Computed values

HSE predicts that half-Heusler SnNiZr has a computed bandgap energy of 0.61 eV. Experimentally, SnNiZr (F-43m) has a band gap of 0.5 eV (half-Heusler, single crystal, angle-resolved photoemission spectroscopy).
sX-LDA gives AgK2Cs3Sb2 [R-3m, #166] (under biaxial strain of -3.6% in the (10-10) plane) a computed bandgap energy of 1.20 eV.
HSE predicts that cubic CdKF3 [Pm-3m, #221] (in the unit cell of RbCdF3) has a computed bandgap energy of 5.06 eV.
revTPSS gives Hf4BN3 [Pm-3m, #221] a computed bandgap energy of 0.00 eV.
HSE gives SnLi2Ni5 [I4/mmm, #139] a computed bandgap energy of 0.00 eV.
rSCAN gives AlGaSe2 [I4/mcm, #140] (under biaxial strain of +1.5% in the (001) plane) a computed bandgap energy of 0.30 eV.
LDA predicts that CoCu2S3 [Pmmn, #59] (uniaxial ε_[001] = +1%, ε⊥ = 0) has a computed bandgap energy of 0.00 eV.
HSE gives Ir3Si2 [P-3m1, #164] (under biaxial strain of -2% in the (0001) plane) a computed bandgap energy of 0.00 eV.
HSE predicts that CdIn4P4S [R3m] has a computed bandgap energy of 1.34 eV.
HSE gives Al6Co5 [Immm, #71] (-0.8% uniaxial strain parallel to [100]) a computed bandgap energy of 0.00 eV.
HSE predicts that Chevrel-phase Mo3Te4 (+1% uniaxial strain parallel to [0001]) has a computed bandgap energy of 0.00 eV. Measurements on unstrained Mo3Te4 (hR15, R-3) find a band gap of 0 eV (a metal, no gap).
r²SCAN predicts that YbCu2 [Fd-3m] (on the lattice of YbPt2) (remark: 4f levels left out) has a computed bandgap energy of 0.00 eV.
PBEsol0 gives PdSr2H4 [I4/mmm, #139] a computed bandgap energy of 2.01 eV.
r2SCAN+D3(BJ) gives C4H3P3 [Pc, #7] a computed bandgap energy of 1.76 eV.
HSE predicts that Sr2Ca2Sb2Se [I4/mmm] (on the lattice of Sr2Ca2Sb2S) has a computed bandgap energy of 1.34 eV.
PBE0-1/3 predicts that C4H5IN2O [P-1, #2] has a computed bandgap energy of 6.04 eV.